Mn3ReO6 (No. 1) / r²SCAN+U / largest atomic moment 4.09 μB / magnetisation 0.00 T / lead of parallel spins over the best other order -37.6 meV per magnetic atom [experimental value: Mn3ReO6 (P21/c): ordered moment 4.5 μB (for Mn, 10 K, powder neutron diffraction)]
Bi2Se2S (P3m1) / r²SCAN+D4 / net moment 0.00 μB per atom
MgZr(PO4)2·4H2O (No. 2) / r²SCAN+rVV10 / density 2.73 g/cm³ / energy above competing phases -10 meV/atom / cohesive energy 4.87 eV/atom
LaCuO3 (No. 221) / PBE / volume 11.6 Å³ per atom [experimental value: LaCuO3 (P4/mmm): volume 11.59 Å³/atom (diffraction)]
CaRh2 (Fd-3m), element: H / r2SCAN / calculated band gap once filled with H 0.00 eV
SrLu2HfO6 (No. 146) / r2SCAN / energy of formation -3.68 eV per atom
Li2Al2SeSCl4 (Cc) / r²SCAN+rVV10 / density 2.34 g/cm³ / energy above competing phases 13 meV/atom / cohesive energy 3.89 eV/atom
BaNd2MgO5 (No. 71) / HSE06 (remark: 4f levels left out) / calculated least direct gap 4.29 eV
Li2BaPbF6 (No. 225) / HSE06 / calculated band gap 6.56 eV
Rb3NiO2(O2)2 (No. 1) / r²SCAN+U / volume 20.1 Å³ per atom
Cs2CeAt6 (No. 12) / r²SCAN+rVV10 / volume 49.1 Å³ per atom
CoBeB (P3212) / r2SCAN / density 5.84 g/cm³ / cohesive energy 5.03 eV/atom / states at Fermi level 0.03 per eV per atom
LiMg3MnTe5 (C2221) / PBE / energy of formation -0.64 eV per atom
NaPF6 (No. 176) / r2SCAN / shear modulus 10 GPa / Young's modulus 24 GPa
matlockite-type SmOCl / r²SCAN+rVV10 (remark: 4f levels left out) / calculated least direct gap 5.21 eV
alpha-B / PBE / shear modulus 200.5 GPa / Young's modulus 457 GPa [experimental value: B (amorphous): Young's modulus 441 GPa (rods, about 99 wt% boron); B (phase not stated): shear modulus 203 GPa]
NiSe3I2 (P-1) / r²SCAN+rVV10 / volume 29.2 Å³ per atom
LiSi (No. 123) / r2SCAN / energy of formation -0.14 eV per atom [experimental value: LiSi (I41/a): formation enthalpy -36.61 kJ/mol (powder, 298 K)]
WMo3O12 (No. 6) / r2SCAN / net moment 0.00 μB per atom
NaNbO3 (phase Q) / r2SCAN / volume 11.9 Å³ per atom [experimental value: volume 12.28 Å³/atom (diffraction)]
Ga3PSe3 (No. 20) / a fit to the RPA's screening (on r²SCAN's bands) / inverse range of the screening 1.21 Å⁻¹
HgPt2I6 (No. 12) / HSE06 / calculated least direct gap 2.07 eV
Mg4NiO5 (R-3m) / r²SCAN+U (remark: the magnetic order is undecided) / net moment 0.20 μB per atom
rock salt RaO / r²SCAN+rVV10 / density 8.68 g/cm³ / cohesive energy 4.86 eV/atom
HfMo2O8 (P-3m1) / r2SCAN / volume 16.6 Å³ per atom
Tl2TeCl6 (Fm-3m) / r²SCAN+rVV10 / calculated least direct gap 2.84 eV
ZrNi5 (No. 191) / PBE / net moment 0.19 μB per atom
Ag3SbCl6 (No. 12) / r2SCAN / net moment 0.00 μB per atom
Y3Mg2TiS8 (No. 166) / r2SCAN / calculated least direct gap 0.77 eV
Pb2MnF6 (No. 139) / r²SCAN+U / net moment 0.00 μB per atom
Al2O2ClF (Pmmn) / r²SCAN+rVV10 / net moment 0.00 μB per atom
Ti6BiSb (No. 115) / PBE / net moment 0.00 μB per atom